First-principles data

Within HSE06, GaAl3P2Sb2 in Cm (+3% biaxial strain in the (001) plane) is found to have a calculated bandgap energy of 0.7 eV.
Within r2SCAN+rVV10, ordered Sn$_{0.5}$Ge$_{0.5}$Se in Pm (+0.75% [010] uniaxial strain) is found to have a calculated bandgap energy of 0.9 eV.
Sr2Ca2AsBiO in I4mm (-3% biaxial strain in the (110) plane) was studied in HSE06, where its calculated bandgap energy equals 1.4 eV.
Within GAM, Ga2STe2 in R-3m (on the lattice of Sb2STe2) is found to have a calculated bandgap energy of 0.0 eV.
Within M06-SX, Pt2Al3 in P63/mmc is found to have a calculated bandgap energy of 0.0 eV.
Within RS-DDH, Cs$_2$BaF$_4$ in I4/mmm is found to have a calculated bandgap energy of 9.4 eV.
Within PBEsol, In2AsP in P4/mmm (+1.5% shear strain between [001] and [110]) is found to have a calculated bandgap energy of 0.0 eV.
phi-AgIn$_2$ in I4/mcm (+1.5% [110] uniaxial strain, lateral dimensions fixed) was studied in HSEsol, where its calculated bandgap energy equals 0.0 eV. In experiments on unstrained AgIn2 (C16, I4/mcm), the band gap is 0 eV (a metal, no gap).
Ti$_6$W$_5$Ru in Immm was studied in r2SCAN, where its calculated bandgap energy equals 0.0 eV.
Within HISS, Ti$_2$Nb$_3$Ru$_5$ in P4/mmm (+4.5% shear deformation between [001] and [110]) is found to have a calculated bandgap energy of 0.0 eV.
Within HSE06, Cu$_2$MnSbS$_4$ in Fmm2 (120-degree spiral spin configuration) is found to have a calculated bandgap energy of 0.0 eV.
Within HSE06+D3, In$_2$GaSe$_2$S in P3m1 (under 1.5 GPa) is found to have a calculated bandgap energy of 1.4 eV.
Within LDA, CaCdAs in C2/m (keeping the CaZnAs lattice) is found to have a calculated bandgap energy of 0.5 eV.
NiCu$_6$ in C2/m (+1.5% [010] uniaxial strain) was studied in HSE06, where its calculated bandgap energy equals 0.0 eV.
Within r2SCAN+rVV10, Ta$_5$Cr$_2$ in C2/m is found to have a calculated bandgap energy of 0.0 eV.
Within HSE06, PdNi2AuIn2 in Cmmm is found to have a calculated bandgap energy of 0.0 eV.
Mg$_5$B$_3$O$_9$F in Cm was studied in mBJ, where its calculated bandgap energy equals 7.0 eV.
Mg$_3$Cd$_2$ZnS$_6$ in P3m1 was studied in MGGAC, where its calculated bandgap energy equals 2.9 eV.
Within PBEsol+U, Pb$_3$TaTi$_2$O$_9$ in P$\bar{3}$m1 is found to have a calculated bandgap energy of 0.0 eV.
Within PBE0, LiAgIn2Se4 in I-4 (-1% biaxial strain in the (100) plane) is found to have a calculated bandgap energy of 2.4 eV.
CsHgN3O6 in R3 (-3% biaxial strain in the (0001) plane) was studied in HSEsol, where its calculated bandgap energy equals 2.5 eV.
Within DSH, C$_7$H$_6$IN$_3$O$_4$S$_2$ in P1 is found to have a calculated bandgap energy of 5.8 eV.
Within LDA, MoSe$_2$ (molybdenum diselenide) in C2/m ((100)-plane biaxial strain: +1.5%) is found to have a calculated bandgap energy of 0.0 eV. As measured, unstrained MoSe2 (2H, P63/mmc) has a band gap of 1.09 eV.
Cr3NbHf2N6 in P3m1 (at 2.5 GPa) was studied in HSE06, where its calculated bandgap energy equals 0.0 eV.
BaCd$_3$O$_4$ in Cmmm was studied in mBEEF (remark: doubtful: so small a gap may close between the k-points), where its calculated bandgap energy equals 0.1 eV.
Within rMS-RPBEl, HgSiSe in P3m1 (under 1 GPa) is found to have a calculated bandgap energy of 0.0 eV.
Cd$_2$ZnS$_2$Te in P3m1 (-1.5% [1$\bar{1}$00] uniaxial strain) was studied in HSE12s, where its calculated bandgap energy equals 0.5 eV.
CeNi in Cmcm was studied in HSE06, where its calculated bandgap energy equals 0.0 eV. In the lab, it shows a band gap of 0 eV (a metal, no gap).
SrZrO3 in Cmcm (at 7.5 GPa) was studied in revM11, where its calculated bandgap energy equals 11.0 eV.
BSiAsN$_4$ in R3 was studied in HSE03, where its calculated bandgap energy equals 5.1 eV.
Within SCAN+rVV10, Cd$_3$PtGa$_3$Ge$_2$ in P$\bar{6}$2m is found to have a calculated bandgap energy of 0.0 eV.
Y$_{12}$AlSn$_3$ in P4/mmm was studied in PBEsol, where its calculated bandgap energy equals 0.0 eV.